trigonal Ca6AuN3Br2 [P-3m1, no. 164] / r2SCAN / mean atomic volume 20.3 Å3/atom
K2Ni3Te4 [Fmmm] / PBE / formation energy -0.44 eV/atom
trigonal Rb2ZrF6 (rubidium hexafluorozirconate) [P-3m1, no. 164] / DD-r2SCANH with spin-orbit coupling / DD-r2SCANH minimum direct gap minus fundamental gap 0.00 eV
hexagonal Sc7Sn [P-6m2, no. 187] / PBE / mass per unit volume 3.76 g cm⁻³ / decomposition energy (negative if stable) 43 meV/atom / cohesive energy Ec 4.19 eV/atom / D(EF) 1.50 per eV per atom
tetragonal BaH2 (barium hydride) [P4/nmm, no. 129] / HSE06 / calculated energy gap 3.58 eV
orthorhombic Au2ThCl6 [Ibam, no. 72] / r2SCAN+rVV10 / total magnetic moment per atom 0.00 μB per atom
monoclinic Na3Ni3MnO8 [C2/m, no. 12] / r2SCAN+U (remark: the magnetic order is undecided) / max. atomic moment 2.68 μ_B / magnetic polarization J 0.45 T / magnitude of the spin polarisation of the Fermi-level density of states 100 % / FM stabilisation energy against the most favourable competing order 1 meV per magnetic atom
tetragonal Rb4Ag2Ti3F20 [I-4m2, no. 119] / r2SCAN+U / mass per unit volume 3.03 g cm⁻³ / decomposition energy (negative if stable) 86 meV/atom
hexagonal lanthanum hydroxide [P6_3/m, no. 176] / r2SCAN+rVV10 / mass per unit volume 4.50 g cm⁻³ / decomposition energy (negative if stable) -58 meV/atom / cohesive energy Ec 4.95 eV/atom [measured: density = 4453 kg/m³ (hexagonal)]
tetragonal ScHfTe [P4/nmm, no. 129] / the learned potential PET-MAD, at its own relaxed structure and not DFT's / volume after relaxation with a machine learning potential 22.56 Å3/atom / formation energy from a machine learning potential at its own optimized geometries -0.731 eV/atom / energy relative to competing phases from a machine-learning potential at its own optimized geometries 177 meV/atom
orthorhombic LaRhSb [Pnma, no. 62] / r2SCAN / mean atomic volume 23.5 Å3/atom
triclinic MgFe2F7 [P-1, no. 2], transition: Curie / r2SCAN+U fit to orders, Monte Carlo / Curie temperature from exchange parameters fitted to energies of magnetic configurations 108 K
cristobalite-type boron phosphate / QSGW with the vertex / Eg (QSGW with vertex corrections) 11.77 eV / lowest direct QP bandgap (QSGW incl. vertex correction) 12.02 eV
monoclinic indium monoselenide, start: r²SCAN / GW (G₀W₀@r2SCAN) / calculated energy gap 1.35 eV [measured: InSe (phase not stated): band gap = 1.25 eV]
InPaF6 [R-3] / HSE06 under pressure (with r2SCAN's cells and pressures) / change in the lowest direct HSE06 energy gap per unit volumetric strain 5.72 eV
Na2InAlS4 [I-4] / r2SCAN+rVV10 / mean atomic volume 23.9 Å3/atom
CsMn2F5 [Pmmm] / HSE06 / calculated energy gap 4.88 eV
NaCl-type terbium phosphide / PBE / mean atomic volume 23.1 Å3/atom [measured: volume = 23.00 Å³/atom (diffraction)]
cubic KTcO3 [Pm-3m, no. 221] / r2SCAN / mean atomic volume 11.7 Å3/atom
orthorhombic K3VO4 (potassium orthovanadate) [Cmc2_1, no. 36] / r2SCAN / total magnetic moment per atom 0.00 μB per atom
orthorhombic Na2BeO2 (sodium beryllate) [Ibam, no. 72], temperature: 1200 / PET-MAD, by classical dynamics at 300 K / linear thermal expansivity at 300 K by molecular dynamics using a universal machine-learned force field 25.4 10⁻⁶/K
trirutile-type Al2TeO6 / r2SCAN / formation energy -2.38 eV/atom
cubic Cu2TiGa [Fm-3m, no. 225] / r2SCAN / mean atomic volume 13.2 Å3/atom
triclinic NaPbVO4 [P-1, no. 2], spin-restricted / r2SCAN / calculated energy gap 3.44 eV